Calculated properties

AgZn2InSe4 [#121] was studied in r²SCAN, where its E_f equals -0.68 eV/atom. As measured, ScAuGe (P63mc) has a volume of 18.34 Å³/atom (diffraction). ScAuGe [#216] was studied in AM05, where its V/N equals 19.8 Å³/atom. PbSiC [#8] was studied in HSE06, where its calculated bandgap equals 0.00 eV. RbNa2Sc3Se6 [#8] was studied in r²SCAN (remark: without LO-TO splitting), where its maximum zone-center phonon frequency (no LO-TO splitting) equals 289 cm⁻¹. Within SevenNet-0 (machine-learned potential), Ba3LaO4 [#12] (remark: without LO-TO splitting) is found to have a maximum zone-center phonon frequency (no LO-TO splitting) of 306 cm⁻¹. Within r²SCAN, ordered SnSe0.6Te0.4 [#71] (on the lattice of Pb5Se3Te2) (remark: without LO-TO splitting) is found to have a maximum zone-center phonon frequency (no LO-TO splitting) of 133 cm⁻¹. Experiment gives unstrained Ca2Sn (Pnma) a density of 3.47 g/cm³ (single crystal, 273 K). cubic Ca2Sn [#225] (+1% uniaxial strain along [001]) was studied in r²SCAN, where its density equals 3.046 g cm⁻³, its average distance from each atom to its closest neighbor equals 3.278 angstrom, its shortest bond length from Ca to its first coordination sphere equals 3.278 angstrom, its first-shell Ca bond distance (max.) equals 3.278 angstrom and its avg. transverse strain εT equals -0.173 %. Within DD-r²SCANH, BeInAlTe2Se2 [#5] is found to have a calculated bandgap of 1.85 eV. Within PBEsol, Hf2ZrIr6Pt3 [C2/m] (+1.5% biaxial strain in the (001) plane, other dimensions held) is found to have a softest optical mode frequency at q = 0 (negative if unstable) of 86.30 cm⁻¹. YGa4BN6 [#156] was studied in r²SCAN, where its softest optical mode frequency at q = 0 (negative if unstable) equals -239.7 cm⁻¹, its direction-averaged optical dielectric constant equals 6.007, its isotropically averaged refractive index n(λ → ∞) equals 2.451 and its birefringence Δn (ne − no) equals -0.130. Within r²SCAN, Zn2ZrN2 [#164] is found to have a calculated bandgap of 0.00 eV. Within PBE0, ScSeH [#187] (on the lattice of ScSH) is found to have a calculated Eg^dir of 1.975 eV. RbCdInI6 [#149] was studied in r²SCAN+D3(BJ)-ATM, where its ε(0) equals 8.0. Within WC, Sc2HfTe4 [#65] (-1% biaxial strain in the (001) plane) is found to have a density of states within about 0.2 eV of the Fermi energy of 0.601 states/eV per atom. Mg4Zn3O7 [#139] was studied in r²SCAN, where its Tr(κL)/3 at 300 K equals 11.71 W/m-K, its lattice contribution to the thermal conductivity normal to the c axis at 300 K equals 13.43 W/m-K and its orientation-averaged phonon thermal conductivity at 300 K for isotopically pure material equals 11.98 W/m-K. YCr2GeSi [#107] was studied in LDA (remark: not the ground state), where its density of states within about 0.2 eV of the Fermi energy equals 0.967 states/eV per atom, its DOS spin polarization near EF equals 41.65 % and its largest local spin magnetic moment μ_spin equals 0.472 Bohr magnetons. Nb2Ru3In [P4/mmm] was studied in PBEsol, where its density of states within about 0.2 eV of the Fermi energy equals 0.786 states/eV per atom, its intraband plasma frequency ωp (isotropic average) equals 3.292 eV, its ωp (basal plane) equals 3.963 eV, its Drude ħω_p (c-axis component) equals 1.046 eV, its ⟨ρλ⟩ (orientational average) equals 14.77 10⁻¹⁶ Ω m² and its bulk resistivity × MFP, basal plane equals 10.34 10⁻¹⁶ Ω m². RhAuCuZn [Pmmm] was studied in LDA (remark: doubtful: it relaxed to a cell whose proportions differ from the given one's by over 8%), where its density of states within about 0.2 eV of the Fermi energy equals 0.404 states/eV per atom and its average band velocity magnitude at EF equals 4.524 10⁵ m/s. CdSiS3 [R-3] was studied in r²SCAN+D3(BJ)-ATM, where its E_f equals -0.69 eV/atom. ordered In0.5Ga0.5S0.25Se0.75 [#6] (-3% biaxial strain in the (001) plane) was studied in r²SCAN+D3(BJ), where its V/N equals 25.1 Å³/atom. Si7C [#25] (+1.2% uniaxial strain along [010]) was studied in PBEsol, where its strain energy per atom equals 1.396 meV/atom and its applied uniaxial stress (σ > 0 for tension) equals 2.136 GPa. Within PET-OMat-S (machine-learned potential), Ba2TiS2Se2 [#139] is found to have a compression modulus of 51 GPa. Within HSE06, LaCeIr2Ga6 [#38] (+1% biaxial strain in the (001) plane) is found to have a V/N of 19.7 Å³/atom. Within r²SCAN, ordered Ta0.5Nb0.5Ru2Ni [#139] is found to have a density of states within about 0.2 eV of the Fermi energy of 0.791 states/eV per atom. Hf2Sn [I4/mcm] was studied in LDA, where its E_f equals -0.33 eV/atom. KLaIn2I6 [R3] was studied in r²SCAN (remark: without LO-TO splitting), where its maximum zone-center phonon frequency (no LO-TO splitting) equals 127 cm⁻¹. Within HSE06, Ca4Ru [#221] (remark: without LO-TO splitting) is found to have a maximum zone-center phonon frequency (no LO-TO splitting) of 203 cm⁻¹. Within r²SCAN, HfMo2NbN4 [#25] is found to have a λ of 0.348 and an electronic mean free path at T = 300 K of 4.720 nm. Within HISS+SOC, ordered KGa0.5Al0.5O2 [#10] is found to have an average electron effective mass of 0.41 m0. Os3As2 [P-3m1] was studied in LDA, where its E_f equals 0.47 eV/atom. Within BEEF-vdW, ordered Rb0.5Li0.5Br [#166] is found to have an E_f of -1.75 eV/atom. CrPdFe2Ni2 [Imm2] was studied in PBEsol (remark: not the ground state; doubtful: two programs disagree under PBEsol), where its V/N equals 11.9 Å³/atom.